According to hybrid DFT (HSE06), weberite cadmium pyroantimonate has a theoretical minimum direct band gap of 2.58 eV, a theoretical band gap in the presence of spin-orbit coupling of 2.58 eV, a density of 7.06 g/cm3 and an energy relative to competing phases of 11 meV/atom.

According to hybrid DFT (HSE06), tetragonal Ag2CuAsSe4 (I-4, tetragonal) has a theoretical minimum direct band gap of 0.41 eV and a theoretical band gap in the presence of spin-orbit coupling of 0.35 eV.

According to hybrid DFT (HSE06), tetragonal NaLiS (P4/nmm, tetragonal) has a theoretical minimum direct band gap of 4.28 eV.

According to hybrid DFT (HSE06), orthorhombic Bi2GeO5 (Cmc2_1, orthorhombic) has a theoretical minimum direct band gap of 3.86 eV and a theoretical band gap in the presence of spin-orbit coupling of 3.48 eV. In experiments on Bi2GeO5 (orthorhombic, Cmc21), the optical gap is 3.35 eV (powder, nanostructure, from absorption edge near 370 nm, nanosheet microflowers, UV-vis diffuse reflectance).

At the hybrid DFT (HSE06) level, orthorhombic BiInTe (Pnma, orthorhombic) shows a theoretical minimum direct band gap of 0.96 eV and a theoretical band gap in the presence of spin-orbit coupling of 0.35 eV.

At the hybrid DFT (HSE06) level, Cs3GaO3 (C2/m) shows a theoretical minimum direct band gap of 4.26 eV and a theoretical band gap in the presence of spin-orbit coupling of 4.26 eV.

According to hybrid DFT (HSE06), monoclinic Zn3Mo2O9 (P2_1/m, monoclinic) has a theoretical minimum direct band gap of 4.55 eV and a theoretical band gap in the presence of spin-orbit coupling of 4.44 eV.

According to hybrid DFT (HSE06), tetragonal SiS2 (I-42d) has a theoretical minimum direct band gap of 4.42 eV, a density of 2.26 g/cm3 and an energy relative to competing phases of 55 meV/atom. As measured, SiS2 (Ibam) has a density of 2020 kg/m³ (298 K).

According to hybrid DFT (HSE06), tetragonal CdZn4Se5 (I-4, tetragonal) has a theoretical minimum direct band gap of 2.23 eV. In experiments on Cd0.2Zn0.8Se (alloy, zincblende, F-43m), the band gap is 2.37 eV (film, 300 K, spectroscopic ellipsometry).

At the hybrid DFT (HSE06) level, alpha-Ga4GeO8 (C2/m, monoclinic) shows a theoretical minimum direct band gap of 4.27 eV, a density of 5.64 g/cm3 and an energy relative to competing phases of -5 meV/atom.

At the DFT (r2SCAN) level, CdIn2GeAs4 (I-42m) shows a theoretical minimum direct band gap of 0.09 eV.

According to hybrid DFT (HSE06), MgSc2O4 (Fd-3m) has a theoretical minimum direct band gap of 5.73 eV.

At the hybrid DFT (HSE06) level, tetragonal Ca3Ti2O7 (I4/mmm, tetragonal) shows a theoretical minimum direct band gap of 3.89 eV and a density of 3.81 g/cm3. Experiment gives Ca3Ti2O7 (Cmc21) a band gap of 3.94 eV (single crystal, 300 K, optical absorption) and a density of 3.75 g/cm³ (annealed at 1200 C).

According to hybrid DFT (HSE06), Sc2SeS2 (Immm) has a theoretical minimum direct band gap of 2.54 eV and a theoretical band gap in the presence of spin-orbit coupling of 2.01 eV.

According to hybrid DFT (HSE06), orthorhombic K3AuSn4 (Pmmn, orthorhombic) has a theoretical minimum direct band gap of 0.88 eV and a theoretical band gap in the presence of spin-orbit coupling of 0.78 eV.

At the hybrid DFT (HSE06) level, Ge(TeO3)2 (P21/c) shows a theoretical minimum direct band gap of 5.54 eV, a theoretical band gap in the presence of spin-orbit coupling of 5.41 eV, a density of 5.06 g/cm3 and an energy relative to competing phases of -13 meV/atom.